Simulation summary

At the DFT (r2SCAN) level, Zr₆ZnS₄ (#63) shows a ⟨ε_2^inter⟩ (λ = 800–2500 nm) of 42.2, a volume-normalized absorption cross-section of a small spherical particle in water, averaged over λ = 700–1350 nm of 5.1 μm² per μm³ and a volume-normalized absorption cross-section of a small spherical particle in water, averaged over λ = 400–700 nm of 19.9 μm² per μm³. According to DFT (r2SCAN), NbSiSe (#129) has a bulk modulus K of 51 GPa. At the r2SCAN+rVV10 level, ordered GeSe₀.₅S₀.₅ (#160) shows a calculated E_g (direct) of 0.78 eV. When GeSe0.5S0.5 (alloy, Pnma) is measured, the smallest direct gap is 1.38 eV (polarised absorption and photoreflectance). According to r2SCAN+rVV10, Cu₂Pd₂Ba₃ (#166) has a formation energy of -0.31 eV atom⁻¹. At the DFT (r2SCAN) level, OsMo₄Ta₃Hf₄ (#12) shows a shear modulus of elasticity of 77 GPa and a Young's modulus of elasticity of 205 GPa. According to DFT (r2SCAN), dimolybdenum nitride (Mo₂N) (#194) has a crystallographic density D_x of 9.48 g/cm^3, a signed distance to the hull of all other phases (positive above) of 19 meV atom⁻¹, a cohesive energy of 5.69 eV atom⁻¹ and a N(E_F) of 0.80 per eV per atom. In experiments on Mo2N (phase not stated), the density is 9.46 g/cm³. According to DFT (r2SCAN), CuLuO₂ (#194) has a calculated E_g of 2.76 eV. According to hybrid DFT (HSE06), Bi₂Sn₂PbAu₃Pt₂Sc₅ (#44) has a calculated E_g (direct) of 0.55 eV, a crystallographic density D_x of 10.07 g/cm^3 and a signed distance to the hull of all other phases (positive above) of -2 meV atom⁻¹. At the DFT (r2SCAN) level, Ta₃CaON₅ (#1) shows a shear modulus of elasticity of 95 GPa and a Young's modulus of elasticity of 246 GPa. According to DFT (r2SCAN), Cr9C7N2 (Amm2) has an average volume per atom of 8.1 Å³/atom. According to r2SCAN+rVV10, Ba₇O₁₆ (#139) (remark: the magnetic order is undecided) has a largest atomic magnetic moment of 0.14 μ_B, a saturation magnetisation μ_0M_s of 0.06 T and a magnitude of the spin polarization at the Fermi level of 100 %. At the DFT (r2SCAN) level, the (111) surface of Ni2HgCd (Fdd2) shows a γ_surf of 0.89 J m⁻². At the HSEsol level, Sn₂In₃Au₃Pt₂Zr₅ (#44) shows an average volume per atom of 21.5 Å³/atom. According to G₀W₀@r2SCAN, Sn₄InSb₇ (#156) (start: r²SCAN) has a Fermi-level renormalisation factor Z from single-shot GW on r²SCAN of 0.75, a G0W0 band narrowing at the Fermi level (r2SCAN starting point) of -1 % and a width of the occupied bands in r²SCAN-based single-shot GW of 12.28 eV. At the DFT (r2SCAN) level, Cr₄Ta₂Si₅ (#72) shows a shear modulus of elasticity of 131 GPa and a Young's modulus of elasticity of 314 GPa. According to DFT (r2SCAN), W₃Ta₂Si₁₀ (#66) has a shear modulus of elasticity of 179 GPa and a Young's modulus of elasticity of 421 GPa.